Relaxed structures from a DFT study of Si on S's site in HfS2 (P-3m1)

They can include metastable forms and reference structures, such as a clean host or a free molecule. Learned potentials proposed many of the starting structures, and made any amorphous part.

A periodic cell (Hf18S35Si, charge +4), relaxed in r2SCAN+rVV10 with forces of up to 0.13 eV/Å left:
54
Lattice="10.8913 0 0 5.4457 9.4321 0 0 0 11.7602" pbc="T T T"
Hf 5.504 3.112 0.109
Hf 3.669 6.276 0.121
Hf 7.334 6.273 0.13
S 3.602 2.097 1.429
S 12.749 5.139 1.436
S 7.238 8.429 1.409
S 10.947 8.368 1.435
S 14.65 8.428 1.418
S 7.359 2.071 1.485
S 5.503 5.22 1.515
S 9.153 5.177 1.483
Si 10.122 2.555 2.844
S 1.77 1.088 4.334
S 5.461 1.082 4.331
S 9.163 1.161 4.284
S 10.846 4.078 4.293
S 9.062 7.326 4.33
S 12.69 7.352 4.346
S 3.598 4.192 4.388
S 7.302 4.178 4.423
S 5.439 7.376 4.381
Hf 3.606 0.023 5.69
Hf 5.428 3.179 5.8
Hf 7.231 6.3 5.79
Hf 14.519 6.303 5.794
Hf 10.872 6.373 5.79
Hf 12.602 9.404 5.799
Hf 1.88 3.115 5.908
Hf 5.512 9.408 5.893
Hf 9.017 3.173 6.033
S 3.648 2.053 7.246
S 5.428 5.259 7.243
S 12.647 5.251 7.197
S 7.312 8.408 7.241
S 10.86 8.403 7.209
S 14.49 8.454 7.187
S 7.224 2.051 7.268
S 10.898 2.1 7.292
S 9.102 5.302 7.263
S 1.828 1.061 10.345
S 3.79 4.228 10.281
S 5.5 7.181 10.284
S 12.79 7.295 10.35
S 5.511 1.064 10.358
S 9.168 1.075 10.373
S 10.932 4.105 10.392
S 7.264 4.2 10.352
S 9.115 7.285 10.365
Hf 5.508 9.196 11.537
Hf 2.064 3.231 11.564
Hf 9.003 3.195 11.673
Hf 9.139 9.407 11.746
Hf 12.753 9.391 11.743
Hf 10.961 6.285 11.757

A periodic cell (Hf36S71Si, charge +4), relaxed in r2SCAN+rVV10:
108
Lattice="10.8913 -6.2881 -5.8801 0 12.5762 -5.8801 10.8913 6.2881 5.8801" pbc="T T T"
Si 10.13 8.815 -8.85
S 9.158 7.421 -7.415
S 10.85 10.35 -7.414
S 9.085 1.001 -7.261
S 12.726 1.001 -7.282
S 14.549 4.149 -7.325
S 7.268 4.182 -7.319
S 10.915 4.189 -7.312
S 5.452 7.324 -7.313
S 12.718 7.319 -7.348
S 16.378 7.32 -7.324
S 14.527 10.447 -7.311
S 3.623 10.465 -7.281
S 7.296 10.451 -7.259
S 18.196 10.471 -7.277
S 10.886 -2.188 -7.198
Hf 9.103 3.133 -5.888
Hf 12.726 3.106 -5.896
Hf 7.154 6.209 -5.863
Hf 14.593 6.235 -5.931
Hf 5.43 9.426 -5.876
Hf 16.369 9.418 -5.894
Hf 14.536 12.544 -5.888
Hf 3.632 12.562 -5.851
Hf 7.25 12.576 -5.874
Hf 10.92 -0.012 -5.84
Hf 7.234 0.051 -5.797
Hf 14.587 0.057 -5.806
Hf 10.999 6.229 -5.827
Hf 1.866 9.345 -5.804
Hf 19.945 9.335 -5.797
Hf 12.802 9.353 -5.826
Hf 18.167 12.542 -5.839
Hf 9.035 9.445 -5.685
S 9.083 5.291 -4.512
S 1.761 11.533 -4.453
S 12.659 11.481 -4.511
S 9.086 -1.093 -4.384
S 12.741 -1.128 -4.446
S 7.272 2.122 -4.423
S 10.907 2.088 -4.435
S 14.536 2.107 -4.413
S 5.448 5.218 -4.445
S 12.757 5.221 -4.449
S 16.343 5.223 -4.441
S 3.658 8.339 -4.414
S 7.255 8.321 -4.43
S 14.553 8.332 -4.449
S 10.919 8.358 -4.439
S 18.139 8.351 -4.411
S 5.45 11.516 -4.43
S 9.119 11.546 -4.427
S 16.342 11.503 -4.434
S 20.045 11.528 -4.443
S 3.752 4.241 -1.495
S 10.901 16.621 -1.487
S 5.445 1.042 -1.4
S 9.083 1.033 -1.432
S 12.71 1.03 -1.44
S 16.375 1.049 -1.381
S 1.764 1.068 -1.355
S 7.26 4.189 -1.424
S 10.907 4.193 -1.449
S 14.56 4.18 -1.41
S 18.103 4.208 -1.42
S 5.465 7.31 -1.412
S 9.087 7.32 -1.419
S 12.735 7.312 -1.419
S 16.356 7.292 -1.411
S 7.287 10.456 -1.429
S 10.9 10.466 -1.415
S 14.519 10.454 -1.445
S 9.101 13.607 -1.402
S 12.699 13.613 -1.419
S 20.034 1.084 -1.319
Hf 2.058 3.261 -0.171
Hf 10.903 18.58 -0.175
Hf 19.794 3.234 -0.057
Hf 10.898 0.116 0.016
Hf 9.088 3.177 -0.028
Hf 12.72 3.164 -0.023
Hf 7.295 6.295 0.042
Hf 10.905 6.289 0.008
Hf 5.492 9.418 0.008
Hf 9.1 9.406 0.025
Hf 12.703 9.405 0.011
Hf 16.318 9.394 -0.024
Hf 7.286 12.529 0.01
Hf 10.896 12.529 0.047
Hf 14.49 12.537 -0.025
Hf 5.535 3.129 0.069
Hf 16.272 3.126 0.084
Hf 14.513 6.282 0.054
S 3.592 2.122 1.427
S 10.902 2.088 1.433
S 7.303 2.083 1.461
S 14.495 2.058 1.458
S 18.189 2.094 1.5
S 5.476 5.228 1.475
S 9.105 5.215 1.451
S 12.706 5.208 1.454
S 16.339 5.228 1.49
S 7.279 8.374 1.469
S 10.908 8.362 1.459
S 14.539 8.383 1.456
S 9.084 11.499 1.469
S 12.735 11.5 1.456
S 10.908 14.636 1.484

A periodic cell (Hf18S35Si, charge +4), relaxed in r2SCAN+rVV10 with forces of up to 0.15 eV/Å left:
54
Lattice="10.8913 0 0 5.4457 9.4321 0 0 0 11.7602" pbc="T T T"
Hf 5.443 3.158 0.05
Hf 10.868 6.279 0.004
Hf 9.058 9.426 0
Hf 3.639 6.292 0.059
Hf 7.287 6.314 0.111
S 3.579 2.13 1.415
S 9.086 5.127 1.422
S 12.709 5.194 1.421
S 10.91 8.398 1.38
S 7.165 8.46 1.419
S 7.314 1.997 1.49
S 5.436 5.234 1.478
S 14.458 8.482 1.491
Si 9.343 1.195 2.111
S 5.529 1.069 4.348
S 9.184 1.091 4.25
S 9.145 7.357 4.338
S 12.786 7.365 4.348
S 1.87 1.077 4.351
S 3.701 4.211 4.38
S 7.34 4.203 4.367
S 10.963 4.188 4.351
S 5.518 7.368 4.361
Hf 3.699 0.035 5.747
Hf 10.973 6.296 5.741
Hf 1.898 3.168 5.829
Hf 5.51 3.166 5.819
Hf 3.705 6.304 5.815
Hf 7.324 6.305 5.759
Hf 12.669 9.392 5.842
Hf 9.157 3.276 5.866
Hf 5.622 9.403 5.861
S 3.703 2.1 7.242
S 7.377 2.086 7.19
S 10.931 2.095 7.215
S 5.525 5.263 7.241
S 9.155 5.299 7.245
S 12.769 5.269 7.237
S 7.369 8.394 7.247
S 10.938 8.388 7.234
S 14.59 8.462 7.186
S 9.072 1.048 10.288
S 1.762 1.101 10.335
S 5.393 1.109 10.287
S 10.902 4.125 10.338
S 7.195 4.209 10.311
S 3.721 4.251 10.286
S 5.426 7.27 10.307
S 12.728 7.261 10.293
S 9.043 7.32 10.353
Hf 12.599 9.373 11.528
Hf 8.99 3.212 11.564
Hf 1.994 3.26 11.616
Hf 5.461 9.329 11.555

A periodic cell (Hf36S71Si, charge +4), relaxed in r2SCAN+rVV10:
108
Lattice="10.8913 -6.2881 -5.8801 0 12.5762 -5.8801 10.8913 6.2881 5.8801" pbc="T T T"
Si 9.295 7.467 -9.626
S 9.084 7.345 -7.435
S 9.045 1.001 -7.267
S 12.687 1.002 -7.285
S 7.227 4.161 -7.328
S 10.872 4.165 -7.317
S 14.501 4.171 -7.318
S 5.398 7.329 -7.326
S 12.685 7.32 -7.337
S 16.329 7.323 -7.306
S 18.154 10.432 -7.3
S 3.572 10.481 -7.266
S 7.224 10.484 -7.315
S 10.866 10.473 -7.336
S 14.493 10.47 -7.31
S 10.873 -2.185 -7.228
Hf 9.054 3.134 -5.879
Hf 12.693 3.108 -5.9
Hf 16.325 3.14 -5.879
Hf 7.133 6.218 -5.88
Hf 14.515 6.274 -5.911
Hf 5.423 9.424 -5.877
Hf 12.671 9.413 -5.888
Hf 16.268 9.396 -5.859
Hf 14.454 12.542 -5.858
Hf 7.217 0.041 -5.798
Hf 10.877 -0.003 -5.829
Hf 14.55 0.062 -5.811
Hf 10.966 6.225 -5.849
Hf 18.103 6.232 -5.83
Hf 1.825 9.38 -5.796
Hf 9.055 9.536 -5.849
Hf 3.62 12.568 -5.828
S 9.045 5.281 -4.511
S 7.278 8.342 -4.511
S 10.829 8.351 -4.491
S 16.324 11.525 -4.46
S 9.055 -1.147 -4.427
S 12.704 -1.115 -4.443
S 7.235 2.103 -4.415
S 10.865 2.085 -4.432
S 14.497 2.108 -4.41
S 5.409 5.222 -4.446
S 12.704 5.213 -4.441
S 16.29 5.228 -4.424
S 3.619 8.363 -4.414
S 14.478 8.363 -4.442
S 18.125 8.379 -4.422
S 5.422 11.515 -4.428
S 9.049 11.544 -4.438
S 12.664 11.504 -4.444
S 1.716 11.566 -4.427
S 19.9 11.614 -4.342
S 3.71 4.241 -1.482
S 9.042 1.047 -1.436
S 19.955 1.044 -1.379
S 5.395 1.059 -1.402
S 12.686 1.052 -1.425
S 16.292 1.078 -1.422
S 7.237 4.187 -1.419
S 10.875 4.184 -1.415
S 14.47 4.2 -1.416
S 18.073 4.18 -1.425
S 5.427 7.323 -1.416
S 9.056 7.33 -1.416
S 12.69 7.318 -1.413
S 16.317 7.294 -1.4
S 7.244 10.474 -1.419
S 10.864 10.479 -1.414
S 14.485 10.463 -1.434
S 9.055 13.578 -1.417
S 12.657 13.634 -1.398
S 10.84 16.71 -1.429
S 1.728 1.081 -1.345
Hf 18.027 -0.068 -0.133
Hf 19.821 3.223 -0.123
Hf 2.032 3.274 -0.142
Hf 10.883 18.701 -0.125
Hf 7.221 0.012 -0.015
Hf 10.871 0.006 -0.03
Hf 9.06 3.143 0.003
Hf 16.158 3.194 -0.008
Hf 7.258 6.287 0.028
Hf 10.86 6.289 0.026
Hf 9.058 9.412 0.026
Hf 12.669 9.414 0.009
Hf 16.293 9.404 -0.02
Hf 14.472 12.556 -0.018
Hf 9.03 15.542 -0.011
Hf 5.512 3.146 0.068
Hf 12.634 3.134 0.052
Hf 14.464 6.314 0.068
Hf 10.883 12.515 0.069
S 3.57 2.135 1.434
S 18.188 2.002 1.538
S 7.254 2.075 1.472
S 10.853 2.069 1.456
S 14.502 2.079 1.463
S 5.441 5.242 1.478
S 9.058 5.223 1.456
S 12.671 5.229 1.475
S 16.302 5.201 1.473
S 7.233 8.381 1.453
S 10.872 8.377 1.46
S 14.502 8.395 1.466
S 9.045 11.51 1.476
S 12.703 11.511 1.468
S 10.836 14.665 1.473

A periodic cell (Hf36S71Si, charge +1, atomic moments summing to 0.5 μB), relaxed in r2SCAN+rVV10:
108
Lattice="10.8913 -6.2881 -5.8801 0 12.5762 -5.8801 10.8913 6.2881 5.8801" pbc="T T T"
Hf 10.818 6.167 -11.639
Si 10.263 8.011 -9.663
S 9.272 7.45 -7.656
S 7.218 4.144 -7.388
S 10.877 4.149 -7.369
S 5.382 7.32 -7.393
S 12.737 7.349 -7.364
S 7.214 10.495 -7.366
S 10.912 10.505 -7.362
S 9.055 0.984 -7.295
S 12.665 0.983 -7.276
S 14.506 4.158 -7.325
S 16.331 7.308 -7.326
S 3.565 10.493 -7.29
S 14.501 10.468 -7.318
S 18.125 10.452 -7.306
S 10.845 -2.214 -7.115
Hf 7.123 6.211 -5.988
Hf 10.942 6.262 -5.972
Hf 9.08 9.491 -5.972
Hf 9.046 3.126 -5.934
Hf 12.677 3.109 -5.917
Hf 16.324 3.133 -5.88
Hf 14.525 6.264 -5.908
Hf 18.135 6.263 -5.872
Hf 5.416 9.408 -5.933
Hf 12.705 9.434 -5.88
Hf 16.309 9.401 -5.878
Hf 19.937 9.387 -5.852
Hf 18.082 12.533 -5.869
Hf 14.482 12.564 -5.876
Hf 8.947 -3.151 -5.757
Hf 7.213 -0.012 -5.827
Hf 10.832 -0.022 -5.798
Hf 14.508 0.036 -5.809
Hf 1.78 9.393 -5.828
Hf 3.576 12.54 -5.801
S 9.04 5.309 -4.617
S 7.303 8.318 -4.613
S 7.229 2.129 -4.463
S 10.843 2.123 -4.45
S 5.443 5.239 -4.516
S 12.669 5.235 -4.502
S 3.64 8.341 -4.464
S 10.827 8.347 -4.541
S 14.481 8.352 -4.454
S 5.444 11.471 -4.457
S 9.05 11.497 -4.499
S 12.688 -1.06 -4.375
S 9.013 -1.014 -4.368
S 14.478 2.105 -4.426
S 16.302 5.211 -4.445
S 18.097 8.334 -4.434
S 19.831 11.423 -4.379
S 1.814 11.453 -4.367
S 12.657 11.512 -4.449
S 16.275 11.49 -4.439
S 14.47 10.452 -1.454
S 5.369 1.043 -1.391
S 16.3 1.037 -1.422
S 9.039 1.052 -1.446
S 12.68 1.053 -1.442
S 3.605 4.178 -1.392
S 7.199 4.174 -1.412
S 10.844 4.186 -1.433
S 14.469 4.183 -1.42
S 18.1 4.174 -1.362
S 5.402 7.295 -1.413
S 9.036 7.313 -1.424
S 12.665 7.314 -1.428
S 16.299 7.296 -1.435
S 7.232 10.44 -1.432
S 10.85 10.456 -1.431
S 9.044 13.578 -1.424
S 12.653 13.611 -1.436
S 10.85 16.728 -1.366
S 19.975 1.05 -1.301
S 1.685 1.07 -1.232
Hf 16.288 9.371 -0.05
Hf 14.444 12.564 -0.05
Hf 7.219 -0.005 -0.035
Hf 10.871 0.015 -0.026
Hf 9.061 3.138 0.001
Hf 12.677 3.139 0.01
Hf 16.289 3.136 0.033
Hf 1.937 3.216 0.044
Hf 7.233 6.272 0.025
Hf 10.852 6.276 0.012
Hf 14.469 6.267 0.017
Hf 9.048 9.404 0.013
Hf 12.666 9.411 -0.002
Hf 10.846 12.54 0.016
Hf 5.468 3.113 0.072
S 10.846 2.079 1.435
S 14.453 2.072 1.449
S 10.861 8.364 1.449
S 14.496 8.387 1.433
S 12.696 11.506 1.434
S 18.003 2.027 1.503
S 3.606 2.086 1.509
S 7.244 2.057 1.458
S 5.426 5.227 1.471
S 9.044 5.219 1.452
S 12.662 5.229 1.455
S 16.277 5.235 1.467
S 7.228 8.367 1.452
S 9.047 11.492 1.456
S 10.856 14.619 1.468

A periodic cell (Hf18S35Si, charge +1, atomic moments summing to 0.5 μB), relaxed in r2SCAN+rVV10 with forces of up to 0.18 eV/Å left:
54
Lattice="10.8913 0 0 5.4457 9.4321 0 0 0 11.7602" pbc="T T T"
Hf 7.274 0.176 0.026
Hf 12.761 3.348 0.046
Hf 9.028 3.386 0.023
Hf 10.899 6.467 0.003
Hf 3.659 0.172 0.063
Hf 5.459 3.308 0.055
Hf 7.287 6.442 0.054
Hf 14.53 6.444 0.08
Hf 10.93 0.077 0.166
S 3.68 2.259 1.481
S 7.266 2.258 1.467
S 5.457 5.396 1.486
S 12.705 5.424 1.493
S 9.092 5.489 1.486
S 7.334 8.533 1.525
S 10.926 8.543 1.461
S 14.507 8.54 1.525
Si 10.846 2.659 2.003
S 10.902 3.722 4.046
S 1.821 0.834 4.396
S 9.101 0.829 4.388
S 5.456 0.9 4.401
S 3.657 4.055 4.388
S 7.256 4.058 4.38
S 5.458 7.192 4.428
S 9.078 7.197 4.386
S 12.728 7.182 4.386
Hf 1.873 2.936 5.785
Hf 9.05 2.946 5.773
Hf 5.462 3.002 5.813
Hf 3.649 6.131 5.847
Hf 7.268 6.135 5.838
Hf 10.901 6.275 5.816
Hf 9.066 9.296 5.815
Hf 12.734 9.304 5.808
Hf 5.461 9.255 5.906
S 10.901 1.994 7.222
S 9.159 5.035 7.161
S 12.646 5.041 7.162
S 3.642 1.94 7.255
S 7.282 1.941 7.25
S 5.462 5.078 7.28
S 7.291 8.218 7.299
S 10.908 8.217 7.261
S 14.512 8.224 7.291
S 5.469 1.221 10.353
S 10.91 4.328 10.38
S 3.636 4.374 10.373
S 7.247 4.406 10.353
S 9.085 7.52 10.351
S 12.747 7.508 10.361
S 5.45 7.559 10.432
S 1.761 1.231 10.476
S 9.192 1.249 10.496

A periodic cell (Hf36S71Si, charge +1, atomic moments summing to 0.5 μB), relaxed in r2SCAN+rVV10:
108
Lattice="10.8913 -6.2881 -5.8801 0 12.5762 -5.8801 10.8913 6.2881 5.8801" pbc="T T T"
Hf 10.893 6.107 -11.667
S 10.89 10.114 -7.719
S 9.068 7.201 -7.397
S 12.716 7.201 -7.398
S 7.232 10.431 -7.404
S 14.553 10.429 -7.402
S 9.07 1.003 -7.327
S 12.712 1.004 -7.326
S 7.25 4.123 -7.346
S 10.892 4.126 -7.341
S 14.534 4.124 -7.344
S 5.43 7.282 -7.347
S 16.352 7.283 -7.348
S 3.595 10.476 -7.295
S 18.184 10.472 -7.291
S 10.892 -2.178 -7.212
Hf 9.032 9.308 -6.022
Hf 12.75 9.307 -6.022
Hf 10.89 -0.004 -5.886
Hf 9.071 3.096 -5.9
Hf 12.711 3.096 -5.9
Hf 7.247 6.213 -5.93
Hf 10.892 6.2 -5.906
Hf 14.536 6.213 -5.928
Hf 5.435 9.391 -5.94
Hf 16.348 9.388 -5.938
Hf 9.009 -3.102 -5.797
Hf 12.775 -3.103 -5.798
Hf 1.851 9.361 -5.819
Hf 19.933 9.36 -5.819
Hf 3.648 12.559 -5.818
Hf 18.134 12.559 -5.818
S 9.157 11.428 -4.66
S 12.626 11.427 -4.66
S 10.891 8.371 -4.578
S 7.25 2.087 -4.457
S 10.891 2.082 -4.458
S 14.532 2.086 -4.456
S 5.441 5.205 -4.469
S 9.071 5.202 -4.476
S 12.713 5.202 -4.475
S 16.341 5.204 -4.469
S 7.282 8.332 -4.533
S 14.499 8.333 -4.533
S 5.502 11.474 -4.475
S 16.28 11.474 -4.478
S 9.057 -0.97 -4.405
S 12.724 -0.971 -4.406
S 3.67 8.335 -4.443
S 18.114 8.335 -4.444
S 1.837 11.477 -4.371
S 19.946 11.477 -4.372
Si 10.892 -3.596 -3.841
S 9.063 1.028 -1.538
S 12.718 1.028 -1.538
S 7.242 4.168 -1.468
S 10.891 4.175 -1.492
S 14.539 4.168 -1.47
S 9.078 7.308 -1.457
S 12.706 7.307 -1.458
S 7.276 10.447 -1.454
S 14.506 10.448 -1.455
S 10.891 10.46 -1.451
S 5.405 1.022 -1.444
S 16.377 1.02 -1.444
S 3.647 4.179 -1.399
S 18.134 4.177 -1.398
S 5.461 7.306 -1.449
S 16.321 7.306 -1.449
S 9.085 13.614 -1.428
S 12.695 13.614 -1.426
S 10.892 16.756 -1.36
S 1.732 1.064 -1.246
S 20.052 1.064 -1.243
Hf 7.264 -0.048 -0.091
Hf 14.517 -0.048 -0.091
Hf 10.891 0.102 -0.114
Hf 9.047 3.147 -0.088
Hf 12.737 3.148 -0.088
Hf 5.451 3.114 0.021
Hf 16.328 3.113 0.021
Hf 3.646 6.261 0.006
Hf 7.264 6.272 -0.013
Hf 10.892 6.254 -0.036
Hf 14.518 6.27 -0.014
Hf 18.137 6.26 0.005
Hf 5.453 9.383 -0.015
Hf 9.087 9.399 -0.016
Hf 12.696 9.398 -0.019
Hf 16.33 9.384 -0.017
Hf 7.262 12.52 -0.022
Hf 10.889 12.538 0.005
Hf 14.519 12.52 -0.022
S 10.892 2.029 1.339
S 7.306 2.03 1.377
S 14.476 2.028 1.378
S 5.472 5.216 1.435
S 9.085 5.181 1.399
S 12.697 5.182 1.401
S 16.312 5.216 1.434
S 7.277 8.348 1.426
S 10.892 8.336 1.416
S 14.507 8.347 1.423
S 9.072 11.489 1.428
S 12.708 11.488 1.425
S 3.695 2.06 1.486
S 18.088 2.061 1.484
S 10.892 14.62 1.459

A periodic cell (Hf18S35Si, charge +2), relaxed in r2SCAN+rVV10 with forces of up to 0.21 eV/Å left:
54
Lattice="10.8913 0 0 5.4457 9.4321 0 0 0 11.7602" pbc="T T T"
Hf 10.865 6.269 0.009
Hf 5.498 3.16 0.053
Hf 3.669 6.323 0.051
Hf 7.258 6.283 0.089
S 3.598 2.1 1.426
S 12.699 5.208 1.424
S 7.201 8.42 1.446
S 10.869 8.37 1.395
S 7.216 1.929 1.52
S 5.437 5.235 1.506
S 9.079 5.177 1.453
S 14.369 8.443 1.52
Si 9.449 1.244 1.958
S 9.217 1.115 4.172
S 1.887 1.092 4.344
S 5.51 1.082 4.336
S 10.976 4.208 4.34
S 9.145 7.361 4.34
S 12.78 7.353 4.333
S 3.699 4.217 4.379
S 7.331 4.218 4.353
S 5.518 7.359 4.352
Hf 10.969 6.304 5.747
Hf 3.7 0.032 5.753
Hf 1.895 3.177 5.826
Hf 5.513 3.171 5.806
Hf 9.158 3.258 5.811
Hf 3.7 6.311 5.807
Hf 7.33 6.31 5.763
Hf 5.601 9.42 5.808
Hf 12.694 9.409 5.776
S 3.703 2.107 7.233
S 7.385 2.085 7.164
S 10.923 2.098 7.194
S 5.523 5.27 7.23
S 9.157 5.282 7.225
S 12.765 5.277 7.234
S 7.35 8.409 7.228
S 10.966 8.409 7.207
S 14.588 8.473 7.164
S 5.383 1.087 10.28
S 3.712 4.237 10.29
S 7.24 4.196 10.338
S 5.444 7.3 10.33
S 9.045 7.316 10.327
S 12.707 7.263 10.282
S 9.063 1.045 10.35
S 1.739 1.1 10.382
S 10.891 4.094 10.394
Hf 12.579 9.36 11.563
Hf 8.997 3.193 11.693
Hf 2.04 3.273 11.656
Hf 5.453 9.334 11.662
Hf 9.045 9.413 11.759

A periodic cell (Hf36S71Si, charge +2), relaxed in r2SCAN+rVV10 with forces of up to 0.11 eV/Å left:
108
Lattice="10.8913 -6.2881 -5.8801 0 12.5762 -5.8801 10.8913 6.2881 5.8801" pbc="T T T"
Si 9.4 7.522 -9.707
S 9.101 7.362 -7.495
S 12.663 0.998 -7.257
S 7.206 4.145 -7.323
S 10.863 4.154 -7.313
S 14.495 4.165 -7.294
S 5.369 7.325 -7.326
S 12.683 7.322 -7.336
S 16.317 7.319 -7.294
S 18.127 10.428 -7.305
S 3.555 10.49 -7.256
S 7.202 10.493 -7.313
S 10.859 10.492 -7.333
S 14.479 10.469 -7.297
S 9.036 0.99 -7.248
S 10.837 -2.204 -7.143
Hf 9.037 3.122 -5.874
Hf 12.682 3.108 -5.879
Hf 7.123 6.22 -5.913
Hf 10.95 6.229 -5.873
Hf 14.514 6.276 -5.888
Hf 5.401 9.42 -5.872
Hf 12.666 9.422 -5.884
Hf 9.047 9.531 -5.878
Hf 7.193 0.008 -5.772
Hf 10.846 -0.012 -5.785
Hf 14.538 0.073 -5.796
Hf 16.326 3.155 -5.848
Hf 18.12 6.282 -5.815
Hf 1.789 9.386 -5.776
Hf 16.271 9.4 -5.841
Hf 19.915 9.359 -5.824
Hf 3.59 12.554 -5.796
Hf 14.452 12.56 -5.84
S 5.414 5.235 -4.451
S 9.028 5.294 -4.533
S 7.274 8.333 -4.532
S 10.807 8.346 -4.506
S 9.031 -1.105 -4.371
S 12.702 -1.102 -4.413
S 7.222 2.111 -4.402
S 10.846 2.098 -4.41
S 14.478 2.108 -4.386
S 12.675 5.223 -4.442
S 16.276 5.231 -4.406
S 3.616 8.357 -4.404
S 14.454 8.361 -4.43
S 18.082 8.373 -4.39
S 1.732 11.541 -4.377
S 5.414 11.5 -4.416
S 9.035 11.522 -4.438
S 12.643 11.494 -4.429
S 16.272 11.499 -4.437
S 19.786 11.567 -4.311
S 3.689 4.237 -1.46
S 5.37 1.059 -1.374
S 9.033 1.058 -1.412
S 12.671 1.061 -1.414
S 16.267 1.076 -1.424
S 7.225 4.191 -1.387
S 10.859 4.192 -1.394
S 14.479 4.182 -1.371
S 18.067 4.178 -1.377
S 5.422 7.323 -1.39
S 9.045 7.329 -1.393
S 12.679 7.317 -1.391
S 16.298 7.287 -1.378
S 7.233 10.47 -1.391
S 10.85 10.484 -1.389
S 14.466 10.459 -1.413
S 9.038 13.61 -1.374
S 12.636 13.633 -1.38
S 10.828 16.716 -1.374
S 1.695 1.081 -1.282
S 19.939 1.053 -1.321
Hf 17.993 -0.079 -0.102
Hf 2.027 3.28 -0.101
Hf 7.211 0.016 0.002
Hf 10.871 0.022 -0.001
Hf 9.083 3.147 0.035
Hf 19.792 3.191 0.009
Hf 10.859 6.282 0.048
Hf 9.047 9.417 0.047
Hf 12.656 9.409 0.036
Hf 16.274 9.388 0.004
Hf 14.444 12.556 0.004
Hf 10.846 18.711 -0.021
Hf 5.506 3.144 0.089
Hf 12.686 3.136 0.068
Hf 16.254 3.151 0.066
Hf 7.248 6.291 0.054
Hf 14.461 6.27 0.075
Hf 10.844 12.545 0.077
S 3.564 2.132 1.469
S 7.239 2.071 1.492
S 10.843 2.067 1.48
S 14.464 2.054 1.497
S 5.428 5.243 1.497
S 9.052 5.229 1.487
S 12.658 5.227 1.506
S 16.288 5.208 1.522
S 7.228 8.383 1.486
S 10.859 8.375 1.488
S 14.484 8.382 1.483
S 9.032 11.51 1.501
S 12.679 11.511 1.484
S 10.829 14.667 1.516
S 18.053 1.936 1.575

A periodic cell (Hf18S35Si, charge +4), relaxed in HSE06 with forces of up to 0.10 eV/Å left:
54
Lattice="10.8913 0 0 5.4457 9.4321 0 0 0 11.7602" pbc="T T T"
Hf 10.874 6.277 0.005
Hf 9.058 9.425 0
Hf 5.443 3.159 0.056
Hf 3.638 6.287 0.063
Hf 7.29 6.309 0.117
S 3.58 2.128 1.413
S 9.095 5.121 1.417
S 12.711 5.186 1.414
S 10.91 8.396 1.373
S 7.165 8.465 1.414
S 7.318 1.987 1.483
S 5.433 5.234 1.482
S 14.458 8.492 1.482
Si 9.344 1.202 2.102
S 9.182 1.093 4.235
S 5.522 1.072 4.347
S 9.142 7.357 4.343
S 12.783 7.361 4.349
S 1.871 1.081 4.351
S 3.702 4.212 4.388
S 7.334 4.207 4.37
S 10.967 4.19 4.352
S 5.518 7.364 4.365
Hf 3.697 0.037 5.748
Hf 10.97 6.296 5.743
Hf 1.897 3.168 5.831
Hf 5.51 3.162 5.823
Hf 3.701 6.308 5.818
Hf 7.323 6.305 5.764
Hf 12.661 9.389 5.836
Hf 9.157 3.281 5.858
Hf 5.624 9.403 5.854
S 3.701 2.097 7.246
S 7.384 2.082 7.185
S 10.924 2.093 7.209
S 5.523 5.264 7.244
S 9.155 5.301 7.247
S 12.763 5.271 7.238
S 7.37 8.395 7.248
S 10.932 8.387 7.234
S 14.588 8.472 7.18
S 9.072 1.049 10.288
S 1.762 1.103 10.341
S 5.391 1.117 10.296
S 10.907 4.12 10.342
S 7.189 4.214 10.315
S 3.734 4.256 10.293
S 5.426 7.262 10.315
S 12.736 7.256 10.298
S 9.043 7.317 10.36
Hf 12.601 9.374 11.528
Hf 8.985 3.21 11.563
Hf 2.005 3.26 11.607
Hf 5.457 9.326 11.555

A periodic cell (Hf18S35Si, charge +3, net moment 1 μB), relaxed in HSE06:
54
Lattice="10.8913 0 0 5.4457 9.4321 0 0 0 11.7602" pbc="T T T"
Hf 10.862 6.272 0.049
Hf 9.036 9.427 0.04
Hf 5.455 3.172 0.092
Hf 3.649 6.302 0.091
Hf 7.259 6.298 0.141
S 10.877 8.387 1.422
S 7.257 1.958 1.547
S 3.58 2.12 1.46
S 5.423 5.238 1.541
S 9.075 5.152 1.474
S 12.697 5.202 1.458
S 7.17 8.446 1.471
S 14.398 8.469 1.545
Si 9.357 1.218 2.067
S 9.208 1.12 4.237
S 1.895 1.107 4.392
S 5.53 1.1 4.389
S 3.714 4.233 4.428
S 7.346 4.232 4.401
S 10.986 4.219 4.387
S 5.531 7.375 4.401
S 9.157 7.373 4.385
S 12.796 7.371 4.384
Hf 3.713 0.049 5.793
Hf 7.339 6.323 5.806
Hf 10.984 6.319 5.788
Hf 12.69 9.413 5.847
Hf 1.907 3.195 5.872
Hf 5.529 3.192 5.86
Hf 9.171 3.291 5.87
Hf 3.715 6.327 5.858
Hf 5.629 9.427 5.868
S 7.402 2.098 7.209
S 10.933 2.111 7.236
S 14.603 8.494 7.209
S 3.717 2.12 7.277
S 5.537 5.289 7.283
S 9.171 5.308 7.277
S 12.777 5.295 7.28
S 7.372 8.418 7.277
S 10.963 8.415 7.263
S 5.375 1.11 10.329
S 3.721 4.254 10.316
S 12.713 7.259 10.329
S 9.055 1.049 10.365
S 1.732 1.108 10.407
S 10.888 4.105 10.412
S 7.202 4.209 10.364
S 5.425 7.286 10.358
S 9.033 7.32 10.388
Hf 12.575 9.366 11.582
Hf 8.977 3.204 11.668
Hf 2.024 3.276 11.668
Hf 5.438 9.328 11.654
